Compound  Symmetry  Case  Method  Remark  Result  experimental value
Li8Pb3  C2/m  (110) surface, 12.1 Å film  r2SCAN  -  work function Φ 3.33 eV  -
Y2Pd2In  -  (100)-oriented film, thickness ≈ 8 Å, Ge substituted for the outermost Pd  HSE06  -  mean density of states in a window of roughly ±0.2 eV centred on EF 0.455 states/eV per atom  -
Pd3AuSn  -  (001) film, about 9 Å thick (on the ordered crystal's own axes), with Ag for the outermost Sn  HSE06  -  calculated bandgap 0.00 eV  -
TiAuAl(110)  I4mm  8.3 Å thick film  WC  doubtful: it includes the strain energy of another functional's geometry  surface energy 1.61 J/m2  -
Zr6AuSn  Pm-3  Sb incorporated on the Sn sublattice (SbSn), 1 out of 4  r2SCAN+SOC  -  ΔE_sub -0.32 eV  -
Ta5Ru6Pt(001)  Immm  12.7 Å thick film  r2SCAN  -  surface energy 2.88 J/m2  -
SbSe2  -  Bi substituting for Sb in a sheet, 1 in 12  LDA  -  calculated occupied-unoccupied gap 0.000 eV  -
GdCuIn  P-62m  (10-10) surface, 19.2 Å film  PBEsol  -  mean density of states in a window of roughly ±0.2 eV centred on EF 0.813 states/eV per atom; DOS spin polarization near EF -24.65 %; maximum local spin moment 7.052 μ_B  -
VN  I4_1md  Mn incorporated on the vanadium sublattice (Mn(V)), 1 out of 18  LDA  doubtful: it includes the strain energy of another functional's geometry  ΔE_sub 2.45 eV  -
ScSbTe  I4/mmm  Br incorporated on the Te sublattice (BrTe), 1 out of 10  HSE06  doubtful  ΔE_sub -0.58 eV  -
In4GaAs4Sb  I-4m2  -  sX-LDA  -  calculated bandgap 0.00 eV  -
La3Co(100)  Pnma  10.4 Å thick film  HSE06  -  mean density of states in a window of roughly ±0.2 eV centred on EF 0.894 states/eV per atom  -
WGa4  Im-3m  neutral W antisite on the Ga site (WGa), 25-site supercell  r2SCAN  -  calculated occupied-unoccupied gap 0.000 eV  -
ordered In0.5Ga0.5As  Pmm2  P incorporated on the As sublattice (PAs) (next to 3 Ga and 1 In), 1 out of 12  HSE06  -  ΔE_sub 0.03 eV  -
Au8In2Ge(001)  Immm  17.7 Å thick film  LDA  -  work function Φ 4.68 eV  -
Mg6Cd2Zn4Te9S3  Pm  -  PBEsol  -  average bond length from S to its 4 closest atoms 2.502 Å; average bond length from Te to its 4 closest atoms 2.724 Å  -
CaAgGa4(001)  C2/m  15.5 Å thick film  PBEsol  -  mean density of states in a window of roughly ±0.2 eV centred on EF 0.412 states/eV per atom  -
Ta5W4Zn(101)  P4/mmm  6.3 Å thick film  r2SCAN  -  mean density of states in a window of roughly ±0.2 eV centred on EF 0.837 states/eV per atom  -
BaGaAl  P4/nmm  -  PBEsol+D3(BJ)  doubtful: it includes the strain energy of another functional's geometry  formation energy per atom -0.42 eV atom⁻¹  -
V3CrSe8  R-3m  2D sheet, 2-layer slab  r2SCAN+rVV10  -  work function Φ 5.59 eV  -
Zr2VGe6  C222  -  SG4  -  calculated bandgap 0.00 eV  -
Ba2SiO2S2(010)  P2_1/m  6.1 Å thick film  HSE06  -  calculated direct gap Eg,dir 4.288 eV  -
ScAuAg  P4/nmm  (100) surface, 8.8 Å film  mTASK  -  mean density of states in a window of roughly ±0.2 eV centred on EF 0.446 states/eV per atom  -
MgFeF4  C2/c  -  PET-OMat-S (machine-learned potential)  -  arithmetic mean of the Voigt and Reuss shear moduli 36.53 GPa; E_VRH 95.22 GPa; νH 0.303; polycrystalline P-wave velocity 5.932 km/s; S-wave velocity of the polycrystalline material 3.151 km/s; Debye temperature from elastic wave velocities 461.2 K  -
SnS  P2_1/m  Te incorporated on the S sublattice (TeS), 1 out of 16  DD-r2SCANH  -  calculated largest spacing between adjacent energy levels near the Fermi level 0.698 eV; calculated occupied-unoccupied gap 0.698 eV  undoped SnS (alpha-SnS, orthorhombic Pnma): band gap = 1.05 eV
Mg2Pd4AuBi  R-3m  neutral Au monovacancy (VAu), 32-atom supercell, referenced to the pure elements  PBEsol  -  defect formation enthalpy ΔHf 1.86 eV  -
YPd2Si  Pnma  (100) surface, 7.3 Å film  PBEsol  -  surface energy 1.86 J/m2  -
Co2FeAl  Fm-3m  Zn incorporated on the Fe sublattice (ZnFe), 1 out of 8  r2SCAN  -  mean density of states in a window of roughly ±0.4 eV centred on EF 0.523 states/eV per atom; DOS spin polarization near EF -25.25 %; net μ_spin per cell 36.25 μ_B; maximum local spin moment 2.957 μ_B  -
Pd3Te(110)  I-4  14.4 Å thick film  PBEsol  -  surface energy 0.71 J/m2  -
HfTi7Zn4N4  Aem2  well-separated dopants  HSE06  -  mean density of states in a window of roughly ±0.4 eV centred on EF 0.339 states/eV per atom  -
MgIrAgIn(110)  F-43m  6.8 Å thick film  PBEsol  -  surface energy 1.17 J/m2  -
NiAs-type CoSb(11-20)  -  3.8 Å thick film  r2SCAN+SOC  -  work function Φ 4.63 eV  -